DFT results

L12 Pt3Al, constrained to the MnPt3 lattice | DFT (PBEsol) | bulk modulus K: 255 GPa
indium monotelluride (C2/m) | DFT (LDA) | bulk modulus K: 29 GPa [measured: InTe (I4/mcm): bulk modulus 28.7 GPa (high-pressure diffraction)]